First-principles data

Q: What does SevenNet-l3i5+D3(BJ) (machine-learned potential) give for Rb3CsSe2 (P-4m2)?
A: The B0 is 15 GPa.

Q: What does HSE06 hybrid DFT give for ZrLaAs (P4/nmm)?
A: The B0 is 83 GPa.

Task: estimate the SevenNet-l3i5 (machine-learned potential) result for ReFeB2 (Amm2).
Answer: B0 299 GPa

Q: What does BEEF-vdW give for Ca3Sr2BaAs6 (R32)?
A: The B0 is 38 GPa.

Task: estimate the HSE06 hybrid DFT result for SnGa2In (Fm-3m).
Answer: B0 49 GPa

Task: estimate the PET-OMAD-S (machine-learned potential) result for YLa (P4/mmm).
Answer: B0 30 GPa

Task: estimate the rVV10 result for Al3GaIn2Se3S3 (P31m).
Answer: B0 31 GPa

Q: What does PET-MAD-S 1.6 (machine-learned potential) give for Ti2IrRh3Sn2 (C222)?
A: The B0 is 182 GPa.

Q: What does rVV10 give for Mo3S4Se2 (Cm)?
A: The B0 is 46 GPa.

Q: What does MACE-MPA-0 (machine-learned potential) give for Zn4Al3GaAs4O4 (P1)?
A: The B0 is 84 GPa.

Q: What does DFT (PBEsol) give for La3As2Se (Immm)?
A: The B0 is 74 GPa.

Task: estimate the DFT (PBEsol) result for Pb2Pt2Pd (R-3m).
Answer: B0 120 GPa

Q: What does PET-MAD-S 1.6 (machine-learned potential) give for CdCu2SiSe2Te2 (C2)?
A: The B0 is 57 GPa.

Task: estimate the DFT-LDA result for NiScAs (F-43m).
Answer: B0 141 GPa

Q: What does DFT (PBEsol) give for NbSi (Pnma)?
A: The B0 is 199 GPa.

Task: estimate the PET-OMat-S (machine-learned potential) result for Zn6Hg2S5Se3 (P3m1).
Answer: B0 58 GPa

Q: What does DFT (PBEsol) give for ZrNb4 (R-3m)?
A: The B0 is 158 GPa.

Task: estimate the r2SCAN meta-GGA result for calcite-type InBO3.
Answer: B0 174 GPa
As measured, it has a bulk modulus of 158 GPa (synchrotron powder XRD in a diamond anvil cell at room temperature).

Task: estimate the N12 result for Li2AlIrO4 (P2/m).
Answer: B0 148 GPa

Task: estimate the SevenNet-0 (machine-learned potential) result for AuCuPd2V6 (Amm2).
Answer: B0 208 GPa

Task: estimate the DFT-LDA result for CdK4AsP (R3m).
Answer: B0 20 GPa

Task: estimate the DFT (PBEsol) result for AlNiP (I4/mmm).
Answer: B0 136 GPa

Task: estimate the PET-MAD-S 1.6 (machine-learned potential) result for BiCaBaF (P4/nmm).
Answer: B0 33 GPa

Task: estimate the revPBE0 result for KTlRb2H4 (Cmmm).
Answer: B0 12 GPa

Q: What does HSE06 hybrid DFT give for Co2BaC2 (I4/mmm)?
A: The B0 is 142 GPa.

Q: What does SevenNet-0 (machine-learned potential) give for Sn2Ni2CaO7 (I4/mmm) (remark: not the ground state)?
A: The B0 is 151 GPa.

Task: estimate the DFT (PBEsol) result for Cd2HgZn2Se5 (R3m).
Answer: B0 55 GPa

Q: What does PET-OMat-S+D3(BJ) (machine-learned potential) give for CuNiC4N4 (Cmcm)?
A: The B0 is 50 GPa.

Q: What does DFT (PBEsol) give for Ti2HfGeO8 (C2/m)?
A: The B0 is 226 GPa.

Q: What does rVV10 give for AlSiS3 (C2/m)?
A: The B0 is 28 GPa.

Task: estimate the DFT (PBEsol) result for ZrCuSn (P-6m2).
Answer: B0 121 GPa

Q: What does rev-vdW-DF2 give for Ga2Pt3Sr (P6/mmm)?
A: The B0 is 133 GPa.